DFT results

[hybrid DFT (HSE06)] Na3BN2 [Immm]: computed band gap = 2.27 eV
[DFT (r2SCAN)] ZrK4Te3Se [Pnma, no. 62]: magnetic moment = 0.00 μB per atom
[at 0 K, r2SCAN+rVV10] Cd2PI [I-42d]: largest clamped Pockels coefficient r = 10.28 pm/V, clamped n³r in the best direction = 161.5 pm/V, largest clamped n³r over the permittivity along the field = 14.61 pm/V
[DFT (r2SCAN)] NaCaB3F12 [P312, no. 149]: electronic permittivity = 1.57
[DFT-PBEsol] Cu4BaRaAs4 [Cmmm, no. 65]: volume = 20.4 Å³ per atom
[Boltzmann equation in PET-MAD, on a structure that the potential relaxed and DFT didn't] NaCs3Ge4 [Cmcm, no. 63], temperature: 300: mean lattice thermal conductivity at 300 K by the Boltzmann equation in a learned potential = 0.41 W/(m K), lattice thermal conductivity in its best direction at 300 K by the Boltzmann equation in a learned potential = 0.46 W/(m K), lattice thermal conductivity in its worst direction at 300 K by the Boltzmann equation in a learned potential = 0.38 W/(m K), ratio of the best direction's lattice thermal conductivity to the worst's at 300 K by the Boltzmann equation in a learned potential = 1.20, mean lattice thermal conductivity with one isotope of each element at 300 K by the Boltzmann equation in a learned potential = 0.41 W/(m K), mean width of the phonons, as a share of their frequency, at 300 K by the Boltzmann equation in a learned potential = 4.6 %
[r2SCAN+rVV10] BiSbTeSe2 [R3m, no. 160] (remark: without LO-TO splitting): highest zone-center phonon = 185 cm⁻¹; vs experiment: highest zone-centre phonon 186.6 cm⁻¹ (5 K, polarised Raman scattering)
[DFT-PBE] GaPd2V2 [I4/mmm, no. 139]: spin polarisation of the current, negative for the minority spin = 0.0 %
[DFT (r2SCAN)] AlCsS2 [C2/c, no. 15]: volume = 31.3 Å³ per atom
[HSE06+D3] CdCl2 [R-3m]: magnetic moment = 0.00 μB per atom
[r2SCAN, averaged at 300 K] SrSi6N8 [Imm2, no. 44]: mean hole mass = 1.71 mₑ
[r2SCAN+rVV10] Al3InSb4 [I-42m, no. 121]: formation energy = -0.23 eV per atom
[DFT (r2SCAN)] ScLuS2 [R-3m, no. 166]: density = 6.37 g/cm³, energy above competing phases = 6 meV/atom, cohesive energy = 5.66 eV/atom, states at Fermi level = 0.47 per eV per atom
[DFT (r2SCAN)] CsAu3Zn4 [P4/mmm]: volume = 23.9 Å³ per atom
[r2SCAN+rVV10] Au2CsPS4 [I222, no. 23]: magnetic moment = 0.00 μB per atom
[r2SCAN+D4] Sc2O2ICl [P4mm]: density-of-states mass of the electrons = 9.20 mₑ, electrons' least distance to the next band, among the states near their edge = 0.01 eV, electron mass in the lightest direction = 3.19 mₑ, electron mass in the heaviest direction = 4.52 mₑ, electrons' distance to the next band at their edge = 0.10 eV, density-of-states mass of the holes = 3.34 mₑ
[r2SCAN+rVV10] Au3PtCs4 [P-3m1, no. 164]: width of the clear window above the lowest plasmon = 0.00 eV, width of the hyperbolic range of photon energy = 0.82 eV, chroma C* = 4, lightness L* = 59, redness a* = 4, yellowness b* = 1
[r2SCAN+rVV10] Lu2SiCl2 [R-3m, no. 166]: formation energy = -1.75 eV per atom
[a learned potential, Reuss's bound at 300 K, on a structure that the potential relaxed and DFT didn't] ε-FeO2H: Reuss bulk modulus at 300 K by a learned potential = 147.8 GPa; vs experiment: bulk modulus 135 GPa (synchrotron X-ray diffraction)
[DFT (r2SCAN)] NiV3S6 [P-1]: volume = 16.7 Å³ per atom
[DFT-PBEsol] PbInNi3S2 [R-3m, no. 166]: phonon-limited resistivity at 300 K along the best direction = 28.62 μΩ cm, ratio of the highest to the lowest resistivity by direction = 2.86, phonon-limited resistivity at 77 K by Ziman's formula = 6.21 μΩ cm, rise of the phonon-limited resistivity with temperature at 300 K = 0.37 % per K, Drude lifetime of the electrons at 300 K = 11.6 fs, plasma energy in PBEsol = 3.40 eV
[DFT-PBEsol] layered RhLiO2, temperature: 300: lattice thermal conductivity in its best direction at 300 K by the Boltzmann equation in PBEsol = 7.41 W/(m K), lattice thermal conductivity in PBEsol at 300 K in the worst direction = 2.31 W/(m K), ratio of the lattice thermal conductivity in PBEsol at 300 K in the best direction to that in the worst = 3.2, mean lattice thermal conductivity with one isotope of each element at 300 K by the Boltzmann equation in PBEsol = 5.73 W/(m K), mean width of the phonons, as a share of their frequency, at 300 K by the Boltzmann equation in PBEsol = 7.1 %, free path beyond which half of the heat is carried at 300 K by the Boltzmann equation in PBEsol = 7.0 nm
[DFT (r2SCAN)] SrGeF4 [P4/nmm]: electronic permittivity = 2.82, lowest optical vibration at Γ = -179 cm⁻¹, highest vibration at Γ, with the longitudinal shift = 534 cm⁻¹
[DFT (r2SCAN)] SnBeK2Sb2 [R3m, no. 160]: density = 3.87 g/cm³, energy above competing phases = 25 meV/atom